Computed values

r2SCAN meta-GGA gives NiGe2 (space group #64) a magnetic moment per atom of 0.00 μ_B/atom. r2SCAN+rVV10 predicts that the (10-1) surface of Th4SiBi3 (space group P2/c) has a γ_surf of 0.87 J m⁻². DD-RSH-CAM with spin-orbit coupling gives SrGe2 (space group Pnma) a theoretical Eg^dir − Eg (DD-RSH-CAM) of 0.25 eV. r2SCAN meta-GGA gives Cu2ZnSiS4 (space group Pc) a ρ_calc of 4.04 g/cm3, a decomposition energy (negative if stable) of -17 meV per atom and a cohesion energy of 3.90 eV atom⁻¹. As measured, Cu2ZnSiS4 (orthorhombic, Pmn21) has a density of 3.964 g/cm³ (calculated from X-ray cell). r2SCAN+rVV10 gives BaZn(BO3)F (space group #174) a ΔHf of -2.85 eV atom⁻¹. r2SCAN+U predicts that Na3Co3MnO8 (space group #166) has a magnetic moment per atom of 0.00 μ_B/atom. r2SCAN+rVV10 predicts that Ba2ZnP2 (space group #72) has a phononic thermal conductivity κph parallel to the crystallographic a axis at 300 K from the BTE at the r2SCAN level of 2.20 W m⁻¹ K⁻¹, a κph(300 K) parallel to b from the Peierls–Boltzmann equation at the r²SCAN level of 1.73 W m⁻¹ K⁻¹, a κL along c at 300 K (r2SCAN-BTE) of 2.64 W m⁻¹ K⁻¹, a phonon mean free path at 50% cumulative lattice thermal conductivity at 300 K (BTE, r2SCAN) of 37.0 nm, an isotopically pure average lattice thermal conductivity at 300 K (r2SCAN, BTE) of 2.20 W m⁻¹ K⁻¹ and a four-phonon scattering fraction for heat-carrying modes at 300 K from the Boltzmann transport equation with r2SCAN of 5.6 %. r2SCAN+rVV10 gives ZnGaAsS (space group R3m) a G of 41 GPa and a Young's modulus of 105 GPa. Boltzmann equation in the hybrid HSE06 gives spinel Sn3N4 (space group Fd-3m) a coherence fraction κC/κL at 300 K (HSE06, BTE) of 1.53 %, a κL,max/κL,min at 300 K (HSE06, BTE) of 1.00, a lowest principal lattice thermal conductivity (LTC) at 300 K from an HSE06 phonon BTE calculation of 45.16 W m⁻¹ K⁻¹, an average phonon linewidth-to-frequency ratio at 300 K from the Boltzmann transport equation with HSE06 of 0.72 % and a κl,avg (HSE06, T = 300 K) of 45.16 W m⁻¹ K⁻¹. HSE06 hybrid DFT gives Ga2AsP (space group P-4m2) a theoretical lowest direct bandgap of 1.93 eV, a theoretical band gap in the presence of spin-orbit coupling of 1.85 eV, a ρ_calc of 4.71 g/cm3 and a decomposition energy (negative if stable) of 9 meV per atom. When Ga2AsP (alloy, F-43m) is measured, the band gap is 2.0 eV (300 K). When GaP0.5As0.5 (alloy, F-43m) is measured, the smallest direct gap is 2.04 eV (polycrystal, 1e+17 carriers per cm³, 300 K, electroreflectance). r2SCAN meta-GGA gives Mg3Ga2S6 (space group R3) a ρ_calc of 2.64 g/cm3, a decomposition energy (negative if stable) of 54 meV per atom and a cohesion energy of 3.84 eV atom⁻¹. r2SCAN meta-GGA predicts that LiCaMgSiN3 (space group #12) has a bulk modulus B0 of 110 GPa. r2SCAN+rVV10, with independent particles predicts that Sb4Te3 (space group R-3m) (gap: HSE06) has a layer thickness d (OD = 3, λ = 193 nm) of 78 nm, a refractive index n of the film at 193 nm of 1.18 and an imaginary refractive index k of the film at 193 nm of 1.43. HSE06 with independent particles predicts that MnZrO3 (space group #161) has a HSE06 Abbe number of 32.1, a HSE06 high-frequency dielectric constant in the independent-particle approximation of 4.07 and an α_HSE06(193 nm) of 26.33 per μm. r2SCAN+rVV10 predicts that ordered In0.875Al0.125P (space group #216) has a theoretical EP at the smallest direct gap of 12.82 eV. r2SCAN meta-GGA gives AlSe (space group #160) a ρ_calc of 3.38 g/cm3, a decomposition energy (negative if stable) of 2 meV per atom and a cohesion energy of 3.90 eV atom⁻¹.